| Compound | Symmetry | Functional | Remark | Result | measured |
|---|---|---|---|---|---|
| Mg$_{5}$Au$_{3}$ | I4/mcm | r2SCAN | - | ε″ (interband, 3 eV) 6.7; ε″ (interband, 5 eV) 2.7 | - |
| Y$_{2}$Al$_{2}$Sn | Cmmm | r2SCAN | - | principal component of the electric field gradient at the tin site -17.3 ×10²¹ V/m²; quadrupole asymmetry parameter for tin 0.17 | - |
| Sr$_{3}$DyRhO$_{6}$ | R$\bar{3}$c | HSE06 | 4f levels left out | theoretical min. direct gap 4.14 eV | - |
| FeCo$_{3}$ | I4/mmm | r2SCAN | - | principal component of the electric field gradient at the iron site -0.50 ×10²¹ V/m²; quadrupole asymmetry parameter for iron 0.00 | - |
| Mg6GaSn | P4/mmm | r2SCAN | - | shortest Mg–Ga bond length 3.04 Å; shortest Mg–Mg distance 3.04 Å; shortest Mg–Sn bond length 3.10 Å | - |
| CaLa$_{2}$CoSn | P4/mmm | r2SCAN | - | shortest La–Co bond length 2.58 Å; shortest Ca–Co bond length 2.71 Å; shortest Ca–Sn bond length 3.64 Å | - |
| Ca$_{4}$PdN | C2/c | r2SCAN | - | hyperbolic bandwidth 0.00 eV; average interband dielectric loss factor ε″ over the 800–2500 nm band 22 | - |
| Cr$_{3}$CoP$_{4}$ | Pm | r2SCAN | - | worst-axis resistivity scaling figure of merit ρ$_{0}$ × λ 38.0 ×10⁻¹⁶ Ω m²; transport spin polarization 59 % | - |
| CaCu3Ga2 | P6/mmm | r2SCAN | - | number of electrons in occupied 3d states per Cu atom 9.7; Cu 3d-band center vs. E$_{F}$ (occupied states) -3.39 eV; number of electrons in occupied 4s states per Ga atom 1.3; Ga 4s-band center vs. E$_{F}$ (occupied states) -6.86 eV; number of electrons in occupied 4p states per Ga atom 2.8; Ga 4p-band center vs. E$_{F}$ (occupied states) -3.38 eV | - |
| MgTe | F$\bar{4}$3m | GW (G0W0 from r²SCAN) | - | theoretical min. direct gap 4.18 eV; quasiparticle renormalization factor Z at the VBM 0.79; QP weight at the CBM 0.81; theoretical fundamental gap including spin–orbit effects 3.93 eV; theoretical direct gap E$_{g}$,dir with spin-orbit coupling included 3.93 eV | band gap = 3.4 eV (zincblende, direct, low temperature), band gap = 3.6 eV |
| Sr2NiBiN | P4/mmm | r2SCAN | - | shear modulus 38.0 GPa; Young's modulus E 95.0 GPa; negative ratio of transverse to axial strain 0.25; theoretical density 6.46 g/cm^3; bulk modulus (K) 59.1 GPa; Ranganathan–Ostoja-Starzewski anisotropy index 0.96 | - |
| SrYPt4 | F-43m | r2SCAN | - | bulk modulus B$_{0}$ 154 GPa | - |